With DFT (PBE), we obtain for zircon-type YAsO₄ a volume per atom of 13.6 Å³/atom. Experiment gives it a volume of 12.40 Å³/atom (diffraction).